DFT results

At the DFT (PBE) level, In1 N5 Sc4 [I4/mmm] shows a calculated electronic band gap of 0.2 eV.
According to DFT-LDA, the (010) surface of MgZnO2 [Cm] (8.2 Å film) has a calculated electronic band gap of 2.0 eV. Experiment gives MgZnO2 (alloy, P63mc) a band gap of 4.5 eV (film).
According to HSE06@PBE, an atomically thin sheet of S1 Se1 Sn1 Zn1 [R3m] (2 monolayers) has a calculated electronic band gap of 1.8 eV.
At the HSE06@PBE level, an Al1 Ga2 Sb3(100) slab [Imm2] (8.8 Å thick film) shows a calculated electronic band gap of 1.2 eV.
According to GW (G0W0 from PBE), Ag2 Cu2 O1 S1 [Cmm2] has a calculated electronic band gap of 1.4 eV.
According to DFT (r2SCAN), GaScAl2O6 [R3] has a calculated electronic band gap of 5.2 eV.
At the PBEsol0 level, SnSiO4 [C2] shows a calculated electronic band gap of 5.0 eV.
According to r2SCAN+D3(BJ), a (110) thin film of caesium (≈8 Å thick, Cs → Rb substitution at the outermost Cs sites) has a calculated electronic band gap of 0.0 eV.
According to HSE06@PBE, a La1 Na1 O1 Se1(112̄0) slab [R3m] (10.0 Å thick film) has a calculated electronic band gap of 2.6 eV.
According to optB88-vdW, ThCr2Si2-type BaZn₂P₂ has a calculated electronic band gap of 0.0 eV.
At the HSE06@PBE level, Hf1 S5 Se1 Sn2 [Cm] shows a calculated electronic band gap of 1.4 eV.
At the DFT (PBEsol) level, the (010) surface of Sr3As4 [Fdd2] (4.4 Å film) shows a calculated electronic band gap of 1.1 eV.